First-principles data

ordered NbAs$_{0.25}$P$_{0.75}$ (C2) was studied in MS2 (remark: doubtful), where its mean density of states in a window of roughly ±0.2 eV centred on E$_F$ equals 0.111 states/eV per atom. CsK3 (Fm-3m) was studied in r²SCAN (remark: without LO-TO splitting), where its highest-frequency Γ mode without LO–TO splitting equals 65 1/cm. Within r²SCAN, RuPt (P-6m2) is found to have a mean density of states in a window of roughly ±0.2 eV centred on E$_F$ of 1.340 states/eV per atom and a mean Fermi speed of 3.650 10⁵ m/s. wurtzite CdSe (P6$_3$mc) was studied in GGA-PBEsol, where its calculated band gap E$_g$ equals 0.41 eV. In experiments on it, the band gap is 1.7 eV (300 K). TaNbN (Cm) (+1.6% uniaxial strain along [100]) was studied in LAK, where its mean density of states in a window of roughly ±0.2 eV centred on E$_F$ equals 0.333 states/eV per atom. cubic BaZrO$_3$ (Pm-3m) (+2% (111) biaxial strain) was studied in GGA-PBE (remark: doubtful), where its static dielectric constant κ equals 124.0. Measurements on unstrained BaZrO3 (perovskite, Pm-3m) find a static permittivity of 43 (298 K). Within PET-OMat-S (machine-learned potential), MnNbP$_2$ (P-3m1) is found to have an elastic constant C$_{44}$ of 169.0 GPa, a polycrystalline Poisson's ratio ν (Hill average) of 0.235, a polycrystalline longitudinal elastic wave velocity v$_l$ of 6.636 km s⁻¹, a polycrystalline shear wave velocity of 3.906 km s⁻¹ and a Debye temperature derived from elastic moduli of 525.8 K. TaRu3O8 (Cmmm) was studied in GGA-PBEsol, where its V/N equals 10.8 Å^3/atom. Y$_2$GaAlO$_6$ (P-6m2) was studied in GGA-PBEsol, where its elastic constant C$_{13}$ equals 147.7 GPa, its elastic constant C$_{33}$ equals 264.8 GPa, its elastic constant C$_{44}$ equals 115.8 GPa, its polycrystalline Poisson's ratio ν (Hill average) equals 0.306, its polycrystalline longitudinal elastic wave velocity v$_l$ equals 7.456 km s⁻¹ and its polycrystalline shear wave velocity equals 3.945 km s⁻¹. ordered W$_{0.75}$Mo$_{0.25}$S$_2$ (P-6m2) (+2.4% equibiaxial strain in (0001), other strain components zero) was studied in GFN1-xTB (tight binding), where its orientationally averaged effective hole mass (harmonic average) equals 0.664 m_e, its strain energy per atom equals 13.62 meV atom⁻¹ and its mean biaxial stress (tension positive) equals 5.078 GPa. Within r²SCAN, YNiC$_2$ (Amm2) (-1% (001) biaxial strain) is found to have a lattice parameter a of 3.573 Å, a b of 4.445 Å, a unit-cell parameter c of 6.028 Å, a density ρ of 5.954 g/cc, an average nearest-neighbor distance of 1.823 Å and a shortest Ni–neighbor distance in the first coordination shell of 1.925 Å. Experiment gives YNiC2 (orthorhombic CeNiC2-type, Amm2) a = 3.573, b = 4.508, c = 6.035 Å (Amm2 setting, powder XRD, on the paper's own axes). Within GGA-PBE, La$_2$Si$_2$O$_7$ (Fd-3m) (under uniaxial strain of -0.8% in the [001] direction) is found to have a lowest ω$_{opt}$(Γ) (< 0 if imaginary) of 41.25 1/cm. ordered Sn$_{0.5}$Si$_{0.5}$O$_2$ (Cmmm) was studied in LDA, where its lowest ω$_{opt}$(Γ) (< 0 if imaginary) equals 135.1 1/cm. Within HSE06@PBE, SnGeSiN$_4$ (Pm) (-3.6% equibiaxial strain in (100), other strain components zero) is found to have a calculated direct band gap of 3.290 eV. ordered In$_{0.2}$Al$_{0.8}$Sb (Cm) was studied in GGA-PBEsol, where its formation energy equals -0.10 eV per atom. Sr2GdIrO6 (R-3) was studied in PBE+U, where its net magnetization equals 0.50 μB per atom. CoAg$_3$ (Cmmm) was studied in PW91, where its mean density of states in a window of roughly ±0.2 eV centred on E$_F$ equals 0.733 states/eV per atom, its mean Fermi speed equals 4.370 10⁵ m/s, its spin polarization ratio near the Fermi energy equals -59.70 % and its maximum local spin moment equals 1.804 μB. Co4Ni3Cu (Pmmm) was studied in PET-OMat-S (machine-learned potential), where its formation energy equals 0.06 eV per atom. Within GGA-PBEsol, CoAgCu2 (Pmm2) (-0.8% uniaxial strain along [001]) is found to have a d$_{max}$ from Co to its first coordination shell of 2.643 Å. VSnS2Se2 (P3m1) was studied in LDA, where its mean density of states in a window of roughly ±0.2 eV centred on E$_F$ equals 0.410 states/eV per atom, its spin polarization ratio near the Fermi energy equals 65.26 % and its maximum local spin moment equals 1.080 μB. Within PET-OMat-S (machine-learned potential), Dy2IrNi (Fm-3m) is found to have a V/N of 19.7 Å^3/atom. KF (Fm-3m) (+2% uniaxial strain along [001], other dimensions held) was studied in r2SCAN+D3(BJ)-ATM, where its CBM effective mass equals 0.55 m_e. Within GGA-PBEsol, cubic perovskite PbSnO$_3$ (Pm-3m) (P = 3 GPa) is found to have a lattice parameter a of 4.051 Å, a density ρ of 9.337 g/cc, an average nearest-neighbor distance of 2.194 Å, a shortest Sn–neighbor distance in the first coordination shell of 2.026 Å, a d$_{max}$ from Sn to its first coordination shell of 2.026 Å and a dilatation ΔV/V of -1.745 %. In experiments on PbSnO3 (phase not stated) at ambient pressure, the density is 8.1 g/cm³. Within GGA-PBE, half-Heusler TiNiSn (F-43m) (+2.25% (001) biaxial strain) (remark: without LO-TO splitting) is found to have a highest-frequency Γ mode without LO–TO splitting of 240 1/cm. In the lab, unstrained TiNiSn (F-43m) shows a highest zone-centre phonon of 255 cm⁻¹ (Raman spectroscopy). Within r²SCAN, ordered Ge$_{0.125}$Si$_{0.875}$C (P3m1) (under uniaxial strain of +2% in the [0001] direction) is found to have a ⟨ε$_⊥$⟩ of -0.149 %. Within GGA-PBEsol, ordered Hf$_{0.5}$Zr$_{0.5}$O$_2$ (P2$_1$) (-1.2% (001) biaxial strain) is found to have a strain energy per atom of 4.338 meV atom⁻¹ and a mean biaxial stress (tension positive) of -4.931 GPa. In$_2$GaAlSe$_6$ (Cm) was studied in LDA, where its V/N equals 23.5 Å^3/atom. A 2D slab of YCl$_3$ was studied in GGA-PBEsol, where its IP equals 8.34 eV. Within PBE+D3(BJ), AlAs (uniaxially strained by +4.5% along [001], zero transverse strain) is found to have a strain energy per atom of 15.19 meV atom⁻¹ and an applied uniaxial stress (σ > 0 for tension) of 4.734 GPa. Rh$_5$B$_4$ (P6$_3$/mmc) (P = 6 GPa) was studied in GGA-PBEsol, where its lattice parameter a equals 3.303 Å, its unit-cell parameter c equals 19.93 Å, its density ρ equals 9.840 g/cc, its average nearest-neighbor distance equals 2.110 Å, its shortest B–neighbor distance in the first coordination shell equals 2.060 Å and its d$_{max}$ from B to its first coordination shell equals 2.264 Å. Experiment gives Rh5B4 (hexagonal, P63/mmc) at ambient pressure a = 3.306, c = 20.394 Å and a density of 9.6 g/cm³ (theoretical density from lattice). Within SevenNet-l3i5 (machine-learned potential), Na6Se2O8FCl (Fm-3m) is found to have a polycrystalline longitudinal elastic wave velocity v$_l$ of 4.837 km s⁻¹, a polycrystalline shear wave velocity of 2.706 km s⁻¹ and a Debye temperature derived from elastic moduli of 355.4 K. InGaAsSb (Cm) was studied in r²SCAN, where its V/N equals 28.7 Å^3/atom.